Relaxed structures from a DFT study of AlSb (F-43m) with O on 1.56% of the Sb sites (2.7×10²⁰ cm⁻³); periodic array of neutral dopants, at the undoped r2SCAN+rVV10 lattice

They can include metastable forms, forms that only their symmetry keeps from distorting, and reference structures, such as a clean host or a free molecule. Many lattices were held, and may come from another functional.

A doped cell (64 Al, 1 O and 63 Sb atoms, net moment 1 μB), relaxed in r2SCAN on the undoped crystal's lattice:
128
Lattice="0 12.3163 12.3163 12.3163 0 12.3163 12.3163 12.3163 0" pbc="T T T"
Sb 1.518 1.387 1.365
Sb 10.93 10.799 1.365
Sb 4.605 4.618 1.526
Sb 7.699 7.711 1.526
Al 0.027 3 3.012
Al 9.317 12.289 3.012
Al 6.146 3.083 3.067
Al 9.233 6.171 3.067
Sb 4.592 1.54 4.589
Sb 1.52 4.619 4.618
Sb 7.681 4.636 4.601
Sb 4.605 7.711 4.62
Sb 10.776 7.724 4.589
Sb 7.697 10.797 4.618
Sb 13.859 10.773 4.605
Sb 10.791 13.842 4.608
Al 6.138 0.003 6.136
Al 9.218 3.098 6.139
Al 12.313 6.179 6.136
Al 3.074 3.087 6.15
Al 0.027 6.225 6.238
Al 6.146 6.171 6.154
Al 3.073 9.243 6.18
Al 9.229 9.242 6.15
Al 6.091 12.289 6.238
Al 12.325 12.307 6.157
Al 9.247 15.386 6.168
Sb 7.657 1.569 7.668
Sb 4.592 4.648 7.697
Sb 10.747 4.659 7.668
Sb 7.669 7.724 7.697
Sb 13.854 7.699 7.693
Sb 10.774 10.775 7.695
Sb 16.933 10.779 7.693
Sb 7.687 13.842 7.712
Sb 13.857 13.858 7.695
Sb 10.791 16.946 7.712
Sb 1.518 7.872 7.851
Sb 4.444 10.799 7.851
Al 9.202 0.038 9.199
Al 6.138 3.102 9.234
Al 12.278 3.114 9.199
Al 9.215 6.179 9.234
Al 15.386 6.157 9.24
Al 12.314 9.238 9.235
Al 18.476 9.246 9.24
Al 9.236 12.307 9.246
Al 15.395 12.318 9.235
Al 12.325 15.396 9.246
Al 3.069 6.2 9.252
Al 6.116 9.248 9.252
Al 6.091 15.316 9.264
Al 9.317 18.542 9.264
O 1.096 11.221 10.333
Sb 10.813 1.504 10.73
Sb 7.731 4.586 10.78
Sb 13.846 4.608 10.767
Sb 4.651 7.665 10.813
Sb 10.772 7.699 10.775
Sb 16.933 7.699 10.772
Sb 7.684 10.773 10.78
Sb 13.855 10.778 10.776
Sb 20.025 10.786 10.767
Sb 4.444 13.703 10.755
Sb 10.774 13.858 10.778
Sb 16.933 13.861 10.775
Sb 7.697 16.936 10.757
Sb 13.859 16.948 10.78
Sb 10.93 20.189 10.755
Al 12.319 6.157 12.307
Al 9.234 9.236 12.317
Al 15.395 9.238 12.316
Al 6.116 12.302 12.306
Al 12.314 12.318 12.316
Al 18.476 12.313 12.307
Al 21.599 15.35 12.321
Al 3.073 15.373 12.31
Al 9.229 15.403 12.312
Al 15.396 15.399 12.317
Al 18.514 18.435 12.349
Al 12.331 18.516 12.306
Al 9.259 21.56 12.31
Al 15.433 21.516 12.354
Sb 7.669 13.857 13.829
Sb 10.776 16.964 13.829
Sb 10.802 4.598 13.853
Sb 7.731 7.676 13.877
Sb 13.851 7.699 13.854
Sb 4.651 10.74 13.888
Sb 10.772 10.779 13.854
Sb 16.933 10.781 13.854
Sb 20.034 13.831 13.853
Sb 13.854 13.861 13.854
Sb 16.957 16.902 13.877
Sb 13.892 19.982 13.888
Al 15.387 6.156 15.397
Al 12.319 9.246 15.397
Al 18.477 9.246 15.397
Al 3.069 12.302 15.353
Al 9.215 12.319 15.375
Al 15.386 12.313 15.397
Al 12.313 15.418 15.375
Al 18.497 15.36 15.418
Al 15.428 18.435 15.435
Al 21.589 18.452 15.418
Al 18.514 21.521 15.435
Al 12.331 21.564 15.353
Sb 13.846 10.786 16.946
Sb 10.747 13.886 16.895
Sb 20.026 16.922 16.947
Sb 10.802 7.701 16.955
Sb 7.731 10.774 16.968
Sb 16.932 13.831 16.955
Sb 13.859 16.902 16.968
Sb 16.957 19.992 16.968
Al 12.278 12.355 18.44
Al 15.4 15.35 18.52
Al 18.497 18.452 18.51
Al 21.599 21.549 18.52
Al 15.396 21.553 18.471
Sb 10.813 10.823 20.05
Sb 13.81 13.82 20.05
Sb 16.932 16.915 20.039
Sb 20.034 20.017 20.039
Al 12.553 9.737 21.791
Al 14.895 12.079 21.791
Al 12.553 12.079 24.133
Al 18.477 18.472 24.624
